Q: What does SevenNet-l3i5+D3(BJ) (machine-learned potential) give for GaAlP2 (P3m1)?
A: The volume is 20 Å³ per atom.

Q: What does LDA give for PbMg4S5 (I4/mmm)?
A: The volume is 19 Å³ per atom.

Q: What does PBE give for Ag6InSi (P4/mmm) (ε_biax = +1% in the (001) plane)?
A: The volume is 18 Å³ per atom.

Q: What does PBEsol give for SnSiGe2 (R3m) (+1.2% uniaxial strain parallel to [0001])?
A: The volume is 25 Å³ per atom.

Task: estimate the PET-OMAD-S (machine-learned potential) result for ZnS (P6_3mc) (P63mc starting geometry (form 1)).
Answer: volume 19 Å³ per atom
When ZnS (8-layer polytype, P63mc) is measured, the volume is 19.71 Å³/atom (diffraction).

Q: What does SevenNet-l3i5 (machine-learned potential) give for MoV3O8 (C2/m) (ε_biax = +0.75% in the (001) plane)?
A: The volume is 11 Å³ per atom.

Task: estimate the PET-OMat-S (machine-learned potential) result for NbSiCSn (R3m) (under 3 GPa pressure).
Answer: volume 17 Å³ per atom

Task: estimate the r2SCAN result for SiGe3 (P3m1) (ε_biax = +0.75% in the (0001) plane).
Answer: volume 22 Å³ per atom

Task: estimate the PBEsol result for Sc2InGaN4 (P2_1/m).
Answer: volume 11 Å³ per atom

Task: estimate the r2SCAN result for CoNiCuAl3 (Cmcm).
Answer: volume 12 Å³ per atom

Task: estimate the PET-OMat-S (machine-learned potential) result for C14 ZrMn2 (P63/mmc).
Answer: volume 14 Å³ per atom

Q: What does PET-OMAD-S (machine-learned potential) give for In2AsP (P-4m2)?
A: The volume is 27 Å³ per atom.

Task: estimate the PBEsol result for AgGaOSe (Pm).
Answer: volume 18 Å³ per atom

Task: estimate the PBEsol result for Ir2Pt2GeSi3 (Pm) (+2% uniaxial strain parallel to [100]).
Answer: volume 15 Å³ per atom

Task: estimate the PBE result for ScCu2 (I4/mmm) (ε_biax = +1.6% in the (001) plane).
Answer: volume 16 Å³ per atom

Q: What does PBE give for CoNiSi2 (P2_1) (+3% uniaxial strain parallel to [001])?
A: The volume is 11 Å³ per atom.

Task: estimate the PBEsol result for Cu2InAlO4 (Imm2) (ε_biax = -3% in the (100) plane).
Answer: volume 11 Å³ per atom

Q: What does PBE give for KRbH2 (P4/mmm)?
A: The volume is 22 Å³ per atom.

Task: estimate the PBE result for Fe2Co2PtAu3 (P4mm).
Answer: volume 15 Å³ per atom

Q: What does PBE+D3(BJ) give for TaSe2 (P6_3/mmc) (ε_biax = +1.5% in the (0001) plane)?
A: The volume is 22 Å³ per atom.
In the lab, unstrained TaSe2 (P63/mmc) shows a volume of 21.58 Å³/atom (diffraction).

Q: What does PBE give for Cd4SSeTe2 (P3m1) (P3m1 atomic arrangement with 30% mixed pairs)?
A: The volume is 32 Å³ per atom.

Task: estimate the PET-MAD-S 1.6+D3(BJ) (machine-learned potential) result for HfSnCl8 (P2).
Answer: volume 27 Å³ per atom

Q: What does optB88-vdW give for Sc6InN7 (R-3m) (under 2 GPa pressure)?
A: The volume is 12 Å³ per atom.

Q: What does PET-OMAD-S (machine-learned potential) give for GaBP2 (P3m1)?
A: The volume is 16 Å³ per atom.

Q: What does PBEsol give for Sn7C (P-43m) (ε_biax = -4.5% in the (001) plane)?
A: The volume is 29 Å³ per atom.

Task: estimate the GFN1-xTB (tight binding) result for WS2 (P6_3/mmc).
Answer: volume 17 Å³ per atom
When it is measured, the volume is 17.68 Å³/atom (diffraction).

Q: What does PET-OMat-S (machine-learned potential) give for TiMoN2 (P-6) (-1% uniaxial strain parallel to [1-100])?
A: The volume is 10 Å³ per atom.

Q: What does PBE give for gray antimony (Sb) (-0.75% uniaxial strain parallel to [0001])?
A: The volume is 32 Å³ per atom.
Measurements on unstrained Sb (R-3m) find a volume of 30.21 Å³/atom (299 K, diffraction).

Task: estimate the PBEsol result for In3Al5Sb8 (Cm) (ε_biax = +3% in the (010) plane).
Answer: volume 32 Å³ per atom

Task: estimate the BLYP result for LiPtIn2 (Fm-3m).
Answer: volume 20 Å³ per atom

Q: What does PET-MAD-S 1.6 (machine-learned potential) give for NbTiRu2O8 (P2/m)?
A: The volume is 11 Å³ per atom.

Task: estimate the r2SCAN result for zinc-blende BP (F-43m).
Answer: volume 12 Å³ per atom
When it is measured, the volume is 11.77 Å³/atom (diffraction).